Simulation summary

formula & symmetry & system & theory & remark & highest phonon wavenumber at q = 0 (without LO–TO splitting) [1/cm] & lab value \\
\hline
orthorhombic ScPb₂TaO₆ & Amm2, no. 38 & - & SevenNet-0+D3(BJ) (machine-learned potential) & without LO-TO splitting & 740 & ScPb2TaO6 (Fm-3m): highest zone-centre phonon = 823 cm⁻¹ (single crystal, Raman scattering) \\
rhombohedral Ba₂LaSbO₆ & R3̄, no. 148 & +2% biaxial strain in the (0001) plane & PET-OMat-S (machine-learned potential) & without LO-TO splitting & 651 & - \\
cubic KSnI₃ & - & at 2 GPa & DFT (LDA) & doubtful: the k-mesh, or the interpolation on it, may be too coarse; without LO-TO splitting & 103 & - \\
trigonal PbSi₂C₃ & P3m1, no. 156 & at 1.5 GPa & PET-OMat-S (machine-learned potential) & without LO-TO splitting & 859 & - \\